{"compound": "VZrCN", "space_group": "R3m", "method": "PET-OMAD-S (machine-learned potential)", "wavenumber of the lowest-lying optical phonon at the Brillouin zone centre (negative if imaginary) [1/cm]": 176.1}
{"compound": "AgPtMnGe", "space_group": "F-43m", "method": "AM05", "average volume per atom [Å3/atom]": 15.2}
{"compound": "C36 TaCo2", "space_group": "P63/mmc", "method": "DFT (r2SCAN)", "magnetic moment per atom [Bohr magnetons per atom]": 0.90}
{"compound": "MgZnO2", "space_group": "P3m1", "system": "at 5 GPa", "method": "DFT-PBE", "wavenumber of the lowest-lying optical phonon at the Brillouin zone centre (negative if imaginary) [1/cm]": 128.4, "mean clamped-ion dielectric constant": 3.706, "polarization-averaged long-wavelength refractive index": 1.925}
{"compound": "1T-TiSe₂", "space_group": "P-3m1", "method": "r2SCAN+rVV10", "wavenumber of the lowest-lying optical phonon at the Brillouin zone centre (negative if imaginary) [1/cm]": 143.4}
{"compound": "HgSrBr₃", "space_group": "R3c", "method": "hybrid DFT (HSE06)", "computed energy band gap [eV]": 0.00}
{"compound": "VTaC2", "space_group": "P4/mmm", "method": "PET-OMat-S (machine-learned potential)", "G_VRH [GPa]": 190.3, "VRH-averaged elastic modulus E [GPa]": 471.1, "stiffness matrix element C11 [GPa]": 551.3, "stiffness matrix element C12 [GPa]": 208.9, "stiffness matrix element C13 [GPa]": 136.1, "stiffness matrix element C33 [GPa]": 630.3}
{"compound": "ZrNbN₂", "space_group": "P4/mmm", "method": "DFT (r2SCAN)", "remark": "without LO-TO splitting", "highest optical phonon frequency at Γ [1/cm]": 517}
{"compound": "BiSbTe₃", "space_group": "Cm", "method": "PBEsol+D3", "remark": "doubtful: it includes the strain energy of another functional's geometry", "ΔE vs. P2/m order [meV/atom]": 0.742}
{"compound": "Ho2Co3Si5", "space_group": "Ibam", "method": "DFT-PBE", "E_form [eV/atom]": -0.77}
{"compound": "vacancy-ordered double perovskite HfCs₂I₆", "method": "RPBE", "remark": "doubtful", "m_e* [mₑ]": 1.29}
{"compound": "NaInO", "space_group": "P4/mmm", "system": "(001)-plane biaxial strain: -2.4%", "method": "PET-OMAD-S (machine-learned potential)", "strain energy per atom [meV/atom]": 6.463, "average in-plane normal stress (+ tensile, − compressive) [GPa]": -2.679}
{"compound": "CuNi", "space_group": "Amm2", "method": "DFT-PBEsol", "unit-cell edge length a [Å]": 4.096, "cell parameter along the b axis [Å]": 2.467, "c [Å]": 4.274, "density ρ [g/cc]": 9.400, "⟨d_NN⟩ [Å]": 2.467}
{"compound": "Al₂Ga₃InN₆", "space_group": "Cm", "system": "+2% strain along [010], no Poisson relaxation", "method": "DFT-PBEsol", "⟨d_NN⟩ [Å]": 1.942, "d_min(Al–first shell) [Å]": 1.906, "maximum distance from Al to its first-shell neighbors [Å]": 1.962}
{"compound": "cubic TiSrO₃", "space_group": "Pm-3m", "system": "-1% strain applied along the [110] axis", "method": "GW (G₀W₀@PBE)", "computed E_g (direct) [eV]": 3.632, "lab value": "unstrained TiSrO3 (perovskite, Pm-3m): smallest direct gap 3.75 eV (ellipsometry)"}
{"compound": "Cr₂Nb₂CN", "space_group": "P4mm", "system": "+3% strain applied along the [100] axis", "method": "DFT-PBEsol", "c [Å]": 7.168, "density ρ [g/cc]": 7.781, "⟨d_NN⟩ [Å]": 2.038, "d_min(N–first shell) [Å]": 1.960, "maximum distance from N to its first-shell neighbors [Å]": 2.232, "average strain perpendicular to the loading direction [%]": -0.826}
{"compound": "B2 FeTi", "method": "SevenNet-0 (machine-learned potential)", "remark": "without LO-TO splitting", "highest optical phonon frequency at Γ [1/cm]": 217}
{"compound": "Pd", "method": "DFT (r2SCAN)", "average DOS within approximately ±0.2 eV of the Fermi level [states/eV per atom]": 2.063, "mean Fermi speed [10⁵ m/s]": 2.883, "G_VRH [GPa]": 42.71, "VRH-averaged elastic modulus E [GPa]": 119.0, "stiffness matrix element C11 [GPa]": 214.9, "stiffness matrix element C12 [GPa]": 169.2, "lab value": "shear modulus 44.1 GPa (polycrystal, 293 K), Young's modulus 117 GPa (99.5% purity), C11 226.2 GPa (280 K), C12 174.15 GPa (single crystal, 220 K)"}
{"compound": "LaAl2Ge2", "space_group": "P-3m1", "system": "-0.75% biaxial strain in the (0001) plane", "method": "DFT-PBEsol", "wavenumber of the lowest-lying optical phonon at the Brillouin zone centre (negative if imaginary) [1/cm]": 101.0}
{"compound": "4H-Si", "method": "SevenNet-0 (machine-learned potential)", "average volume per atom [Å3/atom]": 20.4, "lab value": "Si (Fd-3m): volume 20.02 Å³/atom (diffraction)"}
{"compound": "wurtzite InSb", "space_group": "P63mc", "method": "SevenNet-l3i5 (machine-learned potential)", "average volume per atom [Å3/atom]": 36.6, "lab value": "InSb (F-43m): volume 33.85 Å³/atom (diffraction)"}
{"compound": "Al₃BP₂As₂", "space_group": "Pmm2", "method": "DFT (r2SCAN)", "average volume per atom [Å3/atom]": 19.4}
{"compound": "SiGe2N4", "space_group": "P21/m", "system": "+1.5% biaxial strain in the (001) plane", "method": "HSE06@PBE", "computed energy band gap [eV]": 4.19}
{"compound": "Sn₂Pd₂Li", "space_group": "P4/nmm", "method": "DFT (r2SCAN)", "remark": "doubtful", "average DOS within approximately ±0.2 eV of the Fermi level [states/eV per atom]": 0.368}